First-principles data

In the lab, GeS (orthorhombic layered, Pnma) shows an ionisation energy of 5.74 eV (XPS). With DFT (LDA), we obtain for a sheet of alpha-GeS (number of layers: 1) an ionization potential of 5.2 eV. Calculations on the (111) face of antifluorite Mg2Ge (3.7-Å-thick slab) with HSE06@PBE yield an ionization potential of 3.8 eV. Calculations on a sheet of Bi2InSbS2Te4 with DFT (r2SCAN) (remark: doubtful) yield an ionization potential of 5.4 eV. Calculations on the (100) surface of GeSc2SeTe3 in Imm2 (8.7 Å film) with DFT-PBE yield an ionization potential of 4.7 eV.